Simulation summary

CdZnGe2O6 in R3
functional: PBE
c33: 69.52 GPa
c44: 21.77 GPa
highest Γ-point phonon frequency of the simulation cell: 653.1 cm-1
VRH Poisson's ratio: 0.294
polycrystalline longitudinal elastic wave velocity v_l: 4.988 km s⁻¹
v_t (polycrystal): 2.695 km s⁻¹

LaAuGe in P63mc
functional: PBEsol
unit-cell edge length a: 4.476 angstrom
unit-cell edge length c: 7.932 angstrom
density: 9.860 g/cm³
mean nearest-neighbour (NN) spacing: 2.779 angstrom
separation of the closest pair of atoms: 2.609 angstrom
measured: a = 4.462, c = 8.161 Å (diffraction)